When CePO4 [P21/c] is calculated with BLYP, the formation energy from the elements is -3.0 eV/atom. In experiments on CePO4 (P21/c), the formation enthalpy is -1964 kJ/mol, or -3.392 eV/atom (powder, 298 K, oxide melt solution calorimetry). We ran r2SCAN+rVV10 on tetragonal Nd10OSe14 [I4_1/acd] and found that its formation energy from the elements is -2.3 eV/atom. We ran LAK on CeCoIn5 [P4/mmm] and found that its formation energy from the elements is -0.3 eV/atom. We ran r2SCAN+D4 on CuV2S4 [Fd-3m] and found that its formation energy from the elements is -1.0 eV/atom. When corundum-type Mg4Nb2O9 is calculated with r2SCAN+D4, the formation energy from the elements is -3.0 eV/atom. Experimentally, Mg4Nb2O9 (P-3c1) has a formation enthalpy of -4424 kJ/mol (powder, DSC heat of reaction of MgO with Nb2O5). When orthorhombic BaI2 [Pnma] is calculated with r2SCANh, the formation energy from the elements is -2.1 eV/atom. Measurements on it find a formation enthalpy of -144.7 kcal/mol (298.15 K). When zinc-blende HgSe [F-43m] (based on the r²SCAN-rVV10 crystal structure) is calculated with RPA, the formation energy from the elements is -0.2 eV/atom. When it is measured, the formation enthalpy is -59 kJ/mol (cubic). We ran vdW-DF3-opt2 on rock-salt TiC [Fm-3m] and found that its formation energy from the elements is -0.9 eV/atom. As measured, TiC (Fm-3m) has a formation enthalpy of -183.7 kJ/mol (298 K, composition close to stoichiometric). We ran vdW-DF3-opt2 on full-Heusler Cu2MnIn and found that its formation energy from the elements is 0.1 eV/atom. When tetragonal KO2 [I4/mmm] is calculated with revPBE, the formation energy from the elements is -0.8 eV/atom. Experiment gives KO2 (I4/mmm) a formation enthalpy of -284.9 kJ/mol (298.15 K, National Bureau of Standards evaluation of measured thermochemical data). We ran DFT (PBEsol) on Be3Al2Si6O18 beryl and found that its formation energy from the elements is -2.9 eV/atom. Experimentally, it has a formation enthalpy of -9007 kJ/mol (beryl, 298 K). We ran revPBE on Na3Si17 [Fd-3m] and found that its formation energy from the elements is 0.0 eV/atom.